{"formula": "barite-type strontium sulfate", "xc": "r2SCAN", "electronic part of the relative permittivity (εel)": 2.68, "min ω_opt(Γ) [1/cm]": -11, "max. Gamma-point phonon frequency (incl. LO/TO splitting) [1/cm]": 1263}
{"formula": "La3BiO6", "sg": "P-3m1", "xc": "HSE06", "magnetic moment per atom [Bohr magnetons per atom]": 0.00}
{"formula": "monoclinic KRb₂SiHS₃", "sg": "Cm, monoclinic", "case": "wavelength: 1064", "xc": "crystal optics for second-harmonic generation (r2SCAN's bands, shifted to HSE06's gap)", "optical birefringence at 1064 nm": 0.083, "shortest phase-matching SHG output wavelength [nm]": 376}
{"formula": "rhombohedral Ga₃Zn₃Nb₂", "sg": "R-3m, rhombohedral", "xc": "r2SCAN", "average volume per atom [A^3/atom]": 15.1}
{"formula": "trigonal Zn₂LuKGe₂", "sg": "P-3m1, trigonal", "xc": "r2SCAN", "average volume per atom [A^3/atom]": 23.1}
{"formula": "orthorhombic Pb₂Cs₃F₇", "sg": "Pnma, orthorhombic", "xc": "r2SCAN, of the electrons alone, at long wavelengths", "refractive index": 1.613, "optical anisotropy Δn": 0.023}
{"formula": "monoclinic barium tellurite", "sg": "P2₁/m, monoclinic", "xc": "r2SCAN+rVV10", "min ω_opt(Γ) [1/cm]": 61, "max. Gamma-point phonon frequency (incl. LO/TO splitting) [1/cm]": 768, "smallest eigenvalue of the total (electronic + ionic) static dielectric tensor": 8.64}
{"formula": "tetragonal PaYO₄", "sg": "I4₁/amd, tetragonal", "xc": "HSE06", "calculated minimum direct band gap [eV]": 4.70}
{"formula": "orthorhombic AlThH₂", "sg": "Cmcm, orthorhombic", "xc": "r2SCAN+rVV10", "average volume per atom [A^3/atom]": 13.5}
{"formula": "cubic Hg₆ZrCa", "sg": "Fm-3m, cubic", "xc": "PBEsol", "magnetic moment per atom [Bohr magnetons per atom]": 0.00}
{"formula": "orthorhombic molybdenum trioxide", "sg": "Cmcm, orthorhombic", "xc": "r2SCAN+rVV10", "remark": "without LO-TO splitting", "highest phonon wavenumber at q = 0 (without LO–TO splitting) [1/cm]": 968, "experimental value": "MoO3 (orthorhombic alpha, Pnma): highest zone-centre phonon 994 cm⁻¹ (powder, micro-Raman)"}
{"formula": "spinel CdY₂S₄", "xc": "the Wannier-Mott model (on r2SCAN's masses and permittivity)", "exciton radius in the hydrogenic Wannier-Mott model [angstrom]": 16.3, "exciton binding energy in the hydrogenic Wannier model [eV]": 0.080}
{"formula": "triclinic CuPbAsO₄", "sg": "P-1, triclinic", "xc": "r2SCAN, averaged at 300 K", "average hole effective mass [m0]": 11.65}
{"formula": "tetragonal Ta₂Se", "sg": "P4/nmm, tetragonal", "xc": "r2SCAN", "total solar absorptance of a smooth, flat surface [%]": 46, "visible light transmittance of a film 200 nm thick [%]": 0.0, "spectral reflectance at 633 nm [%]": 52, "LSPR quality factor −ε′/ε″ (λ = 633 nm)": 0.11, "reflectance difference between polarizations at 633 nm [points]": 10}
{"formula": "orthorhombic ZnSnN2", "sg": "Pna21", "xc": "r2SCAN+rVV10", "formation energy [eV per atom]": -0.15}
{"formula": "LiAgPdCl6", "sg": "P312", "xc": "r2SCAN", "average volume per atom [A^3/atom]": 21.1}